{"formula": "ScSn2", "sg": "Cmcm", "xc": "PET-OMAD-S (machine-learned potential)", "Voigt–Reuss–Hill shear modulus [GPa]": 38.58, "VRH Young's modulus [GPa]": 97.23, "isotropic Poisson ratio (VRH)": 0.260, "longitudinal wave velocity of the polycrystalline aggregate [km/s]": 4.158, "polycrystalline transverse sound velocity [km/s]": 2.368, "Debye temperature derived from elastic moduli [K]": 276.7}
{"formula": "TiZrMo2Si2", "sg": "I4mm", "xc": "r2SCAN meta-GGA", "density ρ [g cm⁻³]": 6.551, "mean nearest-neighbour distance [Å]": 2.660, "a [Å]": 3.727, "lattice parameter c [Å]": 14.13, "mean Mo-site bond distance (CN = 8) [Å]": 2.649}
{"formula": "InAlTe2", "sg": "Cm", "xc": "MS1", "remark": "doubtful: it includes the strain energy of another functional's geometry", "E_f [eV atom⁻¹]": -0.36}
{"formula": "SiCN2", "sg": "Pmn2_1", "xc": "r2SCAN meta-GGA", "remark": "without LO-TO splitting", "highest Γ-point phonon frequency [cm-1]": 1188}
{"formula": "RhSn2", "sg": "I4/mcm", "case": "(110) plane strained biaxially by +3%", "xc": "MS-B86bl", "volume per atom [Å^3/atom]": 20.3, "observed": "unstrained RhSn2 (I4/mcm): volume = 19.37 Å³/atom (diffraction)"}
{"formula": "Ca4Fe", "sg": "Pm-3m", "case": "on the lattice of Ca4Pt", "xc": "HISS", "calculated bandgap energy [eV]": 0.00}
{"formula": "NaAg3ZrS4", "sg": "P-43m", "xc": "r2SCAN meta-GGA", "remark": "without LO-TO splitting", "highest Γ-point phonon frequency [cm-1]": 364}
{"formula": "Ga3Al3N4As2", "sg": "P3m1", "xc": "MS2", "remark": "doubtful: it includes the strain energy of another functional's geometry", "E_f [eV atom⁻¹]": -0.39}
{"formula": "Al5P4As", "sg": "R3m", "xc": "PET-OMat-S (machine-learned potential)", "E_f [eV atom⁻¹]": -0.59}
{"formula": "W3SnSe4Te4", "sg": "Pmm2", "xc": "r²SCAN+rVV10", "density ρ [g cm⁻³]": 8.216, "mean nearest-neighbour distance [Å]": 2.624, "a [Å]": 3.498, "lattice constant b [Å]": 13.63, "lattice parameter c [Å]": 6.346, "mean Sn-site bond distance (CN = 6) [Å]": 2.777}
{"formula": "η-AuSn4", "sg": "Ccce", "case": "-3% strain applied along the [100] axis", "xc": "DFT-LDA", "DOS near EF (about ±0.2 eV) [states/eV per atom]": 0.431}
{"formula": "V5FeRu2", "sg": "Cmmm", "xc": "DFT (PBEsol)", "volume per atom [Å^3/atom]": 12.6}